Simulation summary

Within PBEsol, ScTiCoZn (P4mm) is found to have a density of states within about 0.2 eV of the Fermi energy of 0.923 states/eV per atom, an average band velocity magnitude at E_F of 2.472 10⁵ m/s, a spin polarization ratio near the Fermi energy of -4.95 % and a maximum local spin moment of 0.245 Bohr magnetons.
ErZr₂Ga₄ intermetallic (I4/mmm, #139) was studied in PBEsol (remark: doubtful), where its density of states within about 0.2 eV of the Fermi energy equals 1.696 states/eV per atom and its spin polarization ratio near the Fermi energy equals -48.45 %.
Within HSE03, MnPtSn (F-43m) (on the lattice of UPtSn) is found to have a density of states within about 0.2 eV of the Fermi energy of 0.509 states/eV per atom, a spin polarization ratio near the Fermi energy of -16.00 % and a maximum local spin moment of 4.582 Bohr magnetons. In experiments on unstrained MnPtSn (cubic half-Heusler, F-43m), the ordered moment is 3.52 μB (for Mn, 2 K, powder neutron diffraction).
Ge3S5Te (P3m1) (on the lattice of Hf3S5Te) was studied in r2SCAN+rVV10, where its density of states within about 0.2 eV of the Fermi energy equals 0.237 states/eV per atom.
Within PBEsol, the titanium boride TiB₃ (R-3m, #166) is found to have a density of states within about 0.2 eV of the Fermi energy of 0.290 states/eV per atom.
GdZn5 (P6/mmm) was studied in PBEsol, where its density of states within about 0.2 eV of the Fermi energy equals 0.404 states/eV per atom, its spin polarization ratio near the Fermi energy equals -7.46 % and its maximum local spin moment equals 6.801 Bohr magnetons.
Within HSE06, B₅P₂NSb₂ (R3m, #160) is found to have a density of states within about 0.2 eV of the Fermi energy of 0.044 states/eV per atom.
TaIrCo₄ intermetallic (F-43m, #216) was studied in r²SCAN, where its density of states within about 0.2 eV of the Fermi energy equals 0.932 states/eV per atom, its spin polarization ratio near the Fermi energy equals -57.91 % and its maximum local spin moment equals 1.928 Bohr magnetons.